When N on O's site in α-Al2O3 in R-3c (with the pure elements as reservoirs) is calculated with rev-vdW-DF2 with HSE06 band edges (remark: not checked against measurements), the formation energy with the Fermi level at midgap is 4.58 eV and the most stable charge state with the Fermi level at midgap is -1 e.
We ran rev-vdW-DF2 on interstitial fluorine just below the Ni/Si-terminated (111) surface of NiSi (axes b < a < c, the most weakly bound atom of an adsorbed layer of 10.4 F atoms/nm² (8 per cell), with the others left on the surface, most stable site 2.15 to 4.3 Å deep) (remark: this method missed its lab check on pure metals; a host atom moved far off its site; reference state: metastable, as a structure with a displaced host atom lies lower) and found that its ΔE relative to on-surface F is 2.50 eV.
We ran r2SCAN-D4//PBE0-D3(BJ) on the gas-phase reaction SiH2Br2 + NH3 → SiH2Br(NH2) + HBr and found that its enthalpy change of the reaction at 298 K is 24.5 kJ/mol.
When gaseous ScH (name: scandium monohydride) is calculated with ωB97M-V//ωB97X-D3(BJ) (remark: a ground state's spin is unsure; spin-contaminated; not a one-electron transition, so may not be a spectrum's first strong band), the positive-ion energy change on relaxing from the neutral's geometry is 0.00 eV.
We ran ωB97M-V//ωB97X-D3(BJ) on the gas-phase dissociative ionization e⁻ + Zr(NMe2)2(OH)2 → Zr(NMe2)2(OH) + OH⁺ + 2 e⁻ (remark: not checked against measurements) and found that its thermochemical threshold at 0 K is 18.42 eV.
We ran r2SCAN+rVV10 on substitutional Y_Hf defect at the (100) 180° domain wall of Pca2_1 HfO2 (defect at (0, 0, 0) of the nonpolar prototype cell, charge state -1, one per 51 Å² of a wall that preserves the tetragonal pattern and polar-layer registry) and found that its distance from Y to its nearest bonded neighbour at the lowest-energy domain-wall site is 2.16 Å, its net Bader charge of Y at its preferred position at the wall is 2.25 e, its distance from Y to its nearest bonded neighbor in the preferred domain is 2.14 Å and its Bader partial charge of the yttrium atom in its preferred domain is 2.24 e.
We ran r2SCAN molecular dynamics on the recoil ejection of O from the surface of α-cristobalite SiO2(101) with 4.9 Cl per nm² (kick along the outward normal to the O atom, which has 2 O-Si bonds to the surface and lies 1.87 Å below the highest atom, 1.63 nm² cell at 0 K, one trajectory after a recoil of 11.28 eV) and found that its local moment μ_O (within atomic spheres, t = 90.35 fs) is 1.53 μ_B, its local moment μ_O (within atomic spheres, t = 117.35 fs) is 1.54 μ_B and its local moment μ_O (within atomic spheres, t = 141.35 fs) is 1.56 μ_B.
When Hf(NH)I3 adsorbed on Hf/N-terminated HfN(100) is calculated with rev-vdW-DF2 (remark: the program warned about an electronic state), the net Bader charge of the adsorbate is -1.06 e, the work function shift on adsorption at 1 adsorbate per 1.03 nm² is 0.84 eV and the upper end of the adsorbate's harmonic vibrational spectrum is 3427 cm-1.
When Zn/Ti co-substituted wurtzite GaN with cation-site fractions of 8.33% Zn and 8.33% Ti ((0001) film, 0% biaxial strain, one Ga40Zn4Ti4N48 SQS) is calculated with DFT-LDA (remark: the same calculation in r2SCAN+rVV10 missed its lab check), the basal-plane high-frequency permittivity ε_∞,11, 3 ∥ c is 6.13 and the ε_∞ parallel to c is 6.51.
When the reaction Ru(CH3C(O)CC(CH3)O)(acac)2* → Ru(acac)2* + CH3C(O)CC(CH3)O* on Ru/Si-terminated CsCl-type RuSi(110) (acac: acetylacetonate) is calculated with RPBE//rev-vdW-DF2, the activation energy (E_a) relative to the adsorbed reactant state is 0.36 eV.
When atomic Cl adsorbed on bare IrO2(110) (coverage 0.83 per nm²) is calculated with RPBE (remark: the thin slab distorts), the min. d(Cl–Ir), adsorbate Cl to surface Ir is 2.29 Å.
We ran r2SCAN meta-GGA on cubic PdAsS in No. 198 and found that its length of lattice vector a is 5.992 Å. Measurements on it find a = 5.949 Å.